compound  space group  case  functional  remark  result  experimental value
La<sub>4</sub>BiSb<sub>3</sub>  Pm-3m  bismuth-site tin (Sn<sub>Bi</sub>), 1/4 substitution  PBE  -  cell parameter a 6.565 angstrom; average of the 6 shortest interatomic distances from the doping site 3.277 angstrom; relative change in mean atomic volume -0.312 %  -
HfSnZr<sub>2</sub>O<sub>6</sub>S<sub>2</sub>  Fmm2  zirconium-site titanium (Ti<sub>Zr</sub>), 1/4 substitution  PBEsol  -  cell parameter a 7.118 angstrom; unit-cell edge length b 7.489 angstrom; c 12.88 angstrom; average of the 4 shortest interatomic distances from the doping site 1.885 angstrom; relative change in mean atomic volume -1.018 %  -
SnSi  Pmma  -  PBE  -  cell parameter a 4.287 angstrom; unit-cell edge length b 4.203 angstrom; c 12.23 angstrom; mass per unit volume 4.425 g/cc; average nearest-neighbor distance 2.575 angstrom; minimum interatomic distance excluding H atoms 2.450 angstrom  -
Cu<sub>15</sub>Al<sub>4</sub>  P4/mmm  -  r²SCAN  -  cell parameter a 3.623 angstrom; c 17.81 angstrom  -
Sn<sub>4</sub>S<sub>7</sub>Se  R3m  sulfur-site phosphorus (P<sub>S</sub>) (site 2 of 3), 1/14 substitution  LDA  -  cell parameter a 7.358 angstrom; c 17.60 angstrom; average of the 3 shortest interatomic distances from the doping site 2.569 angstrom; relative change in mean atomic volume 0.204 %  -
TiMnSi<sub>2</sub>  Pmn2<sub>1</sub>  -  PBEsol  -  cell parameter a 3.758 angstrom; unit-cell edge length b 5.772 angstrom; c 4.735 angstrom; mass per unit volume 5.141 g/cc; average nearest-neighbor distance 2.398 angstrom; smallest interatomic separation 2.361 angstrom  -
face-centered cubic aluminium  -  indium substitutional (In<sub>Al</sub>), with 6.25% indium  PBE  -  cell parameter a 4.093 angstrom; average of the 12 shortest interatomic distances from the doping site 2.960 angstrom; relative change in mean atomic volume 4.005 %  -
PtMn  P4/mmm  -  PBEsol  not the ground state  cell parameter a 2.865 angstrom; c 3.508 angstrom  a = 2.827 Å (β1, primitive tetragonal, 50 at.% Pt, c/a = 1.298, X-ray diffraction)
AlIn<sub>3</sub>O<sub>6</sub>  R3  -  PBE  -  cell parameter a 5.392 angstrom; c 14.26 angstrom  -
HfZr<sub>3</sub>C<sub>4</sub>  Cmmm  hafnium-site molybdenum (Mo<sub>Hf</sub>), (110)-oriented, in-plane biaxial strain of -2.4%, 1 of 4 sites doped  PBEsol  -  cell parameter a 6.423 angstrom; unit-cell edge length b 6.622 angstrom; c 4.542 angstrom; average of the 6 shortest interatomic distances from the doping site 2.240 angstrom; relative change in mean atomic volume -0.778 %  -
TaMnSi  P31m  silicon-site arsenic (As<sub>Si</sub>) (next to 6 Mn and 3 Ta), 1/9 substitution  PBEsol  -  cell parameter a 6.311 angstrom; c 3.509 angstrom; average of the 9 shortest interatomic distances from the doping site 2.472 angstrom; relative change in mean atomic volume 0.477 %  -
Bi<sub>2</sub>RuFeO<sub>6</sub>  R3  ruthenium-site platinum (Pt<sub>Ru</sub>), 1/4 substitution  PBE  not the ground state  cell parameter a 5.673 angstrom; c 13.91 angstrom; average of the 6 shortest interatomic distances from the doping site 2.063 angstrom; relative change in mean atomic volume 0.742 %  -
cubic rhenium(VI) oxide  -  rhenium-site vanadium, 1/8 substitution  r²SCAN  -  cell parameter a 3.735 angstrom; average of the 6 shortest interatomic distances from the doping site 1.884 angstrom; relative change in mean atomic volume -0.868 %  -
Nb3Mo3Al2  Pmm2  Ge substituting for Al (site 1 of 2), 25% Ge  PBEsol  -  cell parameter a 5.017 angstrom; unit-cell edge length b 5.026 angstrom; c 5.024 angstrom; average of the 12 shortest interatomic distances from the doping site 2.806 angstrom; relative change in mean atomic volume -0.433 %  -
GeSiO<sub>4</sub>  P-42<sub>1</sub>m  germanium-site antimony (Sb<sub>Ge</sub>), 1/4 substitution  PBEsol  -  cell parameter a 4.377 angstrom; c 5.714 angstrom; average of the 6 shortest interatomic distances from the doping site 2.047 angstrom; relative change in mean atomic volume 5.832 %  -
Zr<sub>2</sub>TiGeO<sub>8</sub>  Cm  oxygen-site nitrogen (N<sub>O</sub>) (site 6 of 8), with 6.25% nitrogen  PBEsol  -  cell parameter a 11.95 angstrom; unit-cell edge length b 3.855 angstrom; c 7.354 angstrom; average of the 3 shortest interatomic distances from the doping site 2.112 angstrom; relative change in mean atomic volume 1.679 %  -
RuCuAl2  Cmme  -  PBEsol  -  cell parameter a 5.060 angstrom; unit-cell edge length b 8.126 angstrom; c 5.109 angstrom  -
Hf<sub>2</sub>GeSiO<sub>8</sub>  I-4  -  PBEsol  -  cell parameter a 4.779 angstrom; c 10.40 angstrom; mass per unit volume 8.185 g/cc; average nearest-neighbor distance 1.786 angstrom; mean interatomic distance between hafnium and its 4 nearest neighbouring atoms 2.118 angstrom  -
CsSrCl3  Cmcm  -  PBE  -  cell parameter a 4.392 angstrom; unit-cell edge length b 14.89 angstrom; c 10.90 angstrom; mass per unit volume 3.046 g/cc; average nearest-neighbor distance 3.024 angstrom; mean interatomic distance between cesium and its 8 nearest neighbouring atoms 3.620 angstrom  -
ZnSnAs2  R3m  Se substituting for As (next to 1 Sn and 3 Zn), 7.14% Se  PBE  -  cell parameter a 4.227 angstrom; c 20.62 angstrom; average of the 4 shortest interatomic distances from the doping site 2.611 angstrom; relative change in mean atomic volume 1.066 %  -
KMo<sub>2</sub>AgC<sub>2</sub>  P-6m2  silver-site copper (Cu<sub>Ag</sub>), 1/4 substitution  PBE  -  cell parameter a 3.156 angstrom; c 10.87 angstrom; average of the 12 shortest interatomic distances from the doping site 3.035 angstrom; relative change in mean atomic volume -1.292 %  -
ZrSn<sub>2</sub>S<sub>6</sub>  -  two-dimensional crystal  PBE  -  cell parameter a 3.684 angstrom; unit-cell edge length b 9.829 angstrom; average nearest-neighbor distance 2.577 angstrom; out-of-plane distance between the outermost atoms 2.974 angstrom; mean interatomic distance between zirconium and its 6 nearest neighbouring atoms 2.589 angstrom  -
Al<sub>7</sub>P<sub>4</sub>As<sub>3</sub>  R3m  -  PBE  -  cell parameter a 3.960 angstrom; c 67.92 angstrom  -
CaCo2As2  -  (101) film, about 7 Å thick (on the ordered crystal's own axes)  PBEsol  -  cell parameter a 3.961 angstrom; unit-cell edge length b 10.85 angstrom; average nearest-neighbor distance 2.373 angstrom; out-of-plane distance between the outermost atoms 6.468 angstrom  -
Pd<sub>5</sub>In<sub>3</sub>  Pbam  -  PBE  -  cell parameter a 5.749 angstrom; unit-cell edge length b 11.32 angstrom; c 4.244 angstrom  a = 5.6, b = 11.02, c = 4.239 Å (diffraction, on the paper's own axes)
HfPdSi  -  thin (001)-oriented layer, around 11 Å in thickness  PBEsol  -  cell parameter a 3.864 angstrom; unit-cell edge length b 6.540 angstrom; average nearest-neighbor distance 2.548 angstrom; out-of-plane distance between the outermost atoms 9.841 angstrom  -
NbZrO<sub>4</sub>  P-4m2  niobium-site indium (In<sub>Nb</sub>), (001)-oriented, in-plane biaxial strain of -2.4%, 1 of 4 sites doped  PBEsol  -  cell parameter a 3.473 angstrom; c 5.258 angstrom; average of the 8 shortest interatomic distances from the doping site 2.287 angstrom; relative change in mean atomic volume 2.487 %  -
Ti<sub>5</sub>C<sub>2</sub>N<sub>3</sub>  I4/mmm  titanium-site tungsten (W<sub>Ti</sub>) (next to 1 C and 5 N), with 20% tungsten  PBE  -  cell parameter a 3.041 angstrom; c 21.50 angstrom; average of the 6 shortest interatomic distances from the doping site 2.158 angstrom; relative change in mean atomic volume 1.318 %  -
Mg<sub>2</sub>Cu<sub>3</sub>Zn  R-3m  zinc-site cadmium (Cd<sub>Zn</sub>), 1/4 substitution  PBE  -  cell parameter a 5.073 angstrom; c 12.41 angstrom; average of the 6 shortest interatomic distances from the doping site 2.618 angstrom; relative change in mean atomic volume 2.415 %  -
In<sub>2</sub>Ga<sub>8</sub>As<sub>5</sub>Sb<sub>5</sub>  P1  gallium-site cadmium (Cd<sub>Ga</sub>) (site 1 of 8), 1/16 substitution  PBEsol  -  cell parameter a 4.210 angstrom; unit-cell edge length b 7.364 angstrom; c 17.50 angstrom; average of the 4 shortest interatomic distances from the doping site 2.703 angstrom; relative change in mean atomic volume 0.644 %  -
Ga3Al4As4Sb3  Cm  -  PBEsol  -  cell parameter a 7.186 angstrom; unit-cell edge length b 4.149 angstrom; c 23.88 angstrom  -
BaSeTe  Cc  -  PBEsol  -  cell parameter a 10.07 angstrom; unit-cell edge length b 5.068 angstrom; c 9.510 angstrom; conventional-cell β 116.9 °  -